First-principles data

Crystal & Symmetry & Case & Method & Result & expt. \\
\hline
tetragonal MgGaAlSe₄ & I-4 & at 1 GPa & DFT-r2SCAN & minimum optical phonon frequency ω_min at the Γ point (imaginary modes negative) 83.85 1/cm; average high-frequency dielectric constant 5.422; polarization-averaged long-wavelength refractive index 2.329; birefringence (ne − no) 0.053 & - \\
HfMoO5 & C2/m & -2.4% uniaxial strain along [100] & DFT-PBEsol & minimum optical phonon frequency ω_min at the Γ point (imaginary modes negative) 35.21 1/cm & - \\
monoclinic Ge₂SiC₃ & Cm & - & PET-OMat-S (machine-learned potential) & minimum optical phonon frequency ω_min at the Γ point (imaginary modes negative) 11.70 1/cm & - \\
2H-copper indium oxide & - & +3.6% biaxial strain in the (0001) plane & r2SCAN+D3(BJ) & minimum optical phonon frequency ω_min at the Γ point (imaginary modes negative) 33.60 1/cm & - \\
trigonal Al₃PAs₂ & P3m1 & - & PET-MAD-S 1.6 (machine-learned potential) & minimum optical phonon frequency ω_min at the Γ point (imaginary modes negative) 68.93 1/cm & - \\
trigonal Al₃As₂Sb & P3m1 & -0.5% biaxial strain in the (0001) plane & DFT-PBEsol & minimum optical phonon frequency ω_min at the Γ point (imaginary modes negative) 35.11 1/cm & - \\
IrCuAl2 & P4/mmm & - & DFT-PBE & minimum optical phonon frequency ω_min at the Γ point (imaginary modes negative) 113.9 1/cm & - \\
α-cristobalite silica & P4₁2₁2 & -2% uniaxial strain along [110] & DFT-PBE & minimum optical phonon frequency ω_min at the Γ point (imaginary modes negative) 35.39 1/cm; average high-frequency dielectric constant 2.245; polarization-averaged long-wavelength refractive index 1.498 & unstrained SiO2 (P41212): electronic permittivity 2.2 (along c); unstrained SiO2 (low (α) cristobalite, P41212): refractive index 1.48 (at 589 nm, mean index) \\
orthorhombic MnFePdNi₅ & Amm2 & - & MACE-MPA-0 (machine-learned potential) & minimum optical phonon frequency ω_min at the Γ point (imaginary modes negative) 131.9 1/cm & - \\
trigonal GaAlBN₃ & P3m1 & - & PET-MAD-S 1.6 (machine-learned potential) & minimum optical phonon frequency ω_min at the Γ point (imaginary modes negative) 91.55 1/cm & - \\
CdI2-type hafnium diselenide & - & - & r2SCAN+rVV10 & minimum optical phonon frequency ω_min at the Γ point (imaginary modes negative) 106.0 1/cm & - \\
L10 iron palladium & - & at 5 GPa & PET-OMat-S (machine-learned potential) & minimum optical phonon frequency ω_min at the Γ point (imaginary modes negative) 206.0 1/cm & - \\
monoclinic TaVSe₅ & Pm & - & MACE-MPA-0 (machine-learned potential) & minimum optical phonon frequency ω_min at the Γ point (imaginary modes negative) 33.69 1/cm & - \\
trigonal PbZnSe₂ & P3m1 & - & DFT-PBEsol & minimum optical phonon frequency ω_min at the Γ point (imaginary modes negative) 20.84 1/cm & - \\
hexagonal Ga₂TeS & P-6m2 & - & r2SCAN+rVV10 & minimum optical phonon frequency ω_min at the Γ point (imaginary modes negative) 14.04 1/cm & - \\
AgBiS2 & R-3m & +2.4% uniaxial strain along [11-20] & DFT-PBEsol & minimum optical phonon frequency ω_min at the Γ point (imaginary modes negative) 64.04 1/cm & - \\
tetragonal Cu₂Co₅Ni & P4/mmm & - & EAM (force field) & minimum optical phonon frequency ω_min at the Γ point (imaginary modes negative) 73.40 1/cm & - \\
trigonal AlBN₂ & P3m1 & - & RPBE & minimum optical phonon frequency ω_min at the Γ point (imaginary modes negative) 306.8 1/cm & - \\
rhombohedral Al₃GaO₆ & R3 & at 12 GPa & DFT-PBEsol & minimum optical phonon frequency ω_min at the Γ point (imaginary modes negative) 229.7 1/cm; average high-frequency dielectric constant 3.448; polarization-averaged long-wavelength refractive index 1.857; birefringence (ne − no) -0.019 & - \\
WMoS4 & P-6m2 & on the lattice of WMoSe4 & optB88-vdW & minimum optical phonon frequency ω_min at the Γ point (imaginary modes negative) 16.78 1/cm & - \\
HfWO4 & I-4m2 & - & DFT (LDA) & minimum optical phonon frequency ω_min at the Γ point (imaginary modes negative) -78.07 1/cm & - \\
PbZrO3 & P4mm & - & SevenNet-0 (machine-learned potential) & minimum optical phonon frequency ω_min at the Γ point (imaginary modes negative) -50.49 1/cm & - \\
1T-rhodium ditelluride & - & -1.2% biaxial strain in the (0001) plane & DFT-PBE & minimum optical phonon frequency ω_min at the Γ point (imaginary modes negative) 109.1 1/cm & - \\
trigonal Ge₃S₅Se & P3m1 & - & PBE+D3(BJ) & minimum optical phonon frequency ω_min at the Γ point (imaginary modes negative) 25.02 1/cm & - \\
CuAu-type NiPt & - & - & SevenNet-l3i5 (machine-learned potential) & minimum optical phonon frequency ω_min at the Γ point (imaginary modes negative) 180.3 1/cm & - \\
tetragonal Cu₂ZnO₄ & I4₁/amd & - & MACE-MPA-0 (machine-learned potential) & minimum optical phonon frequency ω_min at the Γ point (imaginary modes negative) 82.21 1/cm & - \\
monoclinic ZnSc₂Se₂Te₂ & C2 & - & SevenNet-l3i5 (machine-learned potential) & minimum optical phonon frequency ω_min at the Γ point (imaginary modes negative) 48.10 1/cm & - \\
HfSeTe & - & sheet, +6% biaxial strain in its plane & PET-OMat-S (machine-learned potential) & minimum optical phonon frequency ω_min at the Γ point (imaginary modes negative) 55.09 1/cm & - \\
PbHgSeTe & P3m1 & - & DFT-PBE & minimum optical phonon frequency ω_min at the Γ point (imaginary modes negative) 16.49 1/cm & - \\
InGaN2 & P-4m2 & -2% biaxial strain in the (001) plane & DFT-PBE & minimum optical phonon frequency ω_min at the Γ point (imaginary modes negative) 139.8 1/cm & - \\
MgGeSi2P4 & I-4 & - & PET-OMat-S (machine-learned potential) & minimum optical phonon frequency ω_min at the Γ point (imaginary modes negative) 101.7 1/cm & - \\
cubic AgCu₂In & F-43m & - & DFT-PBEsol & minimum optical phonon frequency ω_min at the Γ point (imaginary modes negative) 115.9 1/cm & - \\